DFT results

Compound; Space group; Case; Functional; Remark; Theoretical band-gap energy [eV]; experiment
SnPt7Sb2; I4/mmm; -; HSEsol; -; 0.00; -
VCrTlI6; P312; -; DFT-LDA; doubtful: the gap is so narrow that the bands may be crossed or inverted; 0.06; -
BiSnInMg (110); P4mm; 9.7 Å thick film; HSE06 hybrid DFT; -; 0.00; -
BaPd3O4; Pm-3n; -; HSE06 hybrid DFT; doubtful; 0.24; -
Ba2SiO2S2 (010); P2_1/m; 9.1 Å thick film; r2SCAN meta-GGA; -; 3.63; -
Co3RhMn4; I4/mmm; -; HSE06 hybrid DFT; -; 0.00; -
Tl3Fr2I5; C2/m; -; HSEsol; -; 3.49; -
Ir5Co3Ru4; C2; -; TM; -; 0.00; -
Sr2PdNiAs4; Amm2; -; HSE06 hybrid DFT; -; 0.00; -
Ag3Al4; R-3m; (11-20) surface, 4.4 Å film; TASK; -; 0.00; -
gallium orthotantalate (010); Pna2_1; 4.6 Å thick film; r2SCAN meta-GGA; -; 3.99; bulk GaTaO4 (P2/c): band gap = 4.61 eV (powder, diffuse reflectance)
PtNi3La2Si2Ge2; I2_12_12_1; -; HISS; -; 0.00; -
Ca2SnTe3; P-3m1; (10-10) surface, 11.6 Å film; HSE06 hybrid DFT; -; 1.27; -
CuPdLa2O6; -; (11-20) thin film, ≈8 Å thick, O → Se substitution at the outermost O sites; HSE06 hybrid DFT; doubtful: a missing or small moment may come from starting with too little spin, or none; 0.00; -
CrMn2CGe (100); I4/mcm; 7.8 Å thick film; HSE06 hybrid DFT; -; 0.00; -
CrTaHfN3; C2/m; -; HISS; -; 0.00; -
Cu4Ag3 (100); I4/mmm; 4.2 Å thick film; HSE12s; -; 0.00; -
Pt2CoGe4; C2/m; -; rev-vdW-DF2; -; 0.00; -
Cs2TcBr6; Fm-3m; (110) surface, 14.8 Å film; HISS; -; 0.00; -
CoTi4Zr (110); P4/mmm; 6.3 Å thick film; HSE06 hybrid DFT; -; 0.00; -
wolframite indium orthoniobate (010); -; 11.6 Å thick film; DFT (PBEsol); -; 3.18; -
InTa4Se4S4 (001); F-43m; 5.2 Å thick film; TM; -; 0.00; -
CrMoV2 (110); P4/mmm; 8.4 Å thick film; HSE06 hybrid DFT; -; 0.00; -
TiK2BrCl5; I4mm; -; r²SCANh; -; 2.94; -